Simulation summary

Calculations on ZrW3Si2Ge2 (space group Pmm2) with PET-OMat-S (machine-learned potential) (remark: doubtful: it relaxed to a cell whose proportions differ from the given one's by over 8%) yield a cell volume per atom of 16 Å3/atom.

Calculations on Ba₂SnTiO₆ (space group Fm3̄m) (ε_[001] = -2%, uniaxial) with rigid-ion Morse (force field) yield a cell volume per atom of 13 Å3/atom.

With r2SCAN meta-GGA, we obtain for MnRuCo₂Pt₂Ni₂ (space group P4/mmm) a cell volume per atom of 13 Å3/atom.

Calculations on SrGaSn (space group P6₃/mmc) with r2SCAN meta-GGA yield a cell volume per atom of 28 Å3/atom. Experiment gives SrGaSn (P63/mmc) a volume of 27.91 Å³/atom (diffraction).

With PET-MAD-S 1.6+D3(BJ) (machine-learned potential), we obtain for Y₂Sc₃Al₂N₇ (space group R3m) (biaxially strained by +1% in the (0001) plane) a cell volume per atom of 11 Å3/atom.

With GFN1-xTB (tight binding), we obtain for ordered Sn₀.₂₅Si₀.₂₅Ge₀.₅ (space group R3m) (biaxially strained by +1% in the (0001) plane) a cell volume per atom of 26 Å3/atom.

Calculations on LuPb₂AsO₆ (space group P4/mmm) with r2SCAN meta-GGA yield a cell volume per atom of 14 Å3/atom.

With DFT (PBEsol), we obtain for cadmium metagermanate ilmenite (space group R3̄) a cell volume per atom of 11 Å3/atom. In the lab, CdGeO3 (C2/c) shows a volume of 13.41 Å³/atom (diffraction).

With GFN1-xTB (tight binding), we obtain for Si₂CGe (space group P3m1) (biaxially strained by -0.8% in the (112̄0) plane) a cell volume per atom of 16 Å3/atom.

With MACE-MPA-0 (machine-learned potential), we obtain for ordered CdS₀.₅Se₀.₅ (space group Pmn2₁) a cell volume per atom of 28 Å3/atom.

With rigid-ion Morse (force field), we obtain for cochromite (cobalt chromite) (biaxially strained by -0.8% in the (001) plane) a cell volume per atom of 10 Å3/atom. When unstrained CoCr2O4 (Fd-3m) is measured, the volume is 10.34 Å³/atom (diffraction).

With r2SCAN meta-GGA, we obtain for NaGe₂ (space group P3̄m1) a cell volume per atom of 23 Å3/atom.

Calculations on BiSbTe3 (space group P3m1) (at 1 GPa) with MACE-MPA-0+D3(BJ) (machine-learned potential) yield a cell volume per atom of 32 Å3/atom.

Calculations on ordered Mg₀.₂₅Zn₀.₇₅O (space group Amm2) (ε_[010] = -3.6%, uniaxial) with rigid-ion Morse (force field) yield a cell volume per atom of 12 Å3/atom.

With PBE+U, we obtain for Pb₃ZnV₂O₉ (space group P3̄m1) a cell volume per atom of 13 Å3/atom.

With PBE+U, we obtain for HgZnCrO4 (space group P4322) a cell volume per atom of 12 Å3/atom.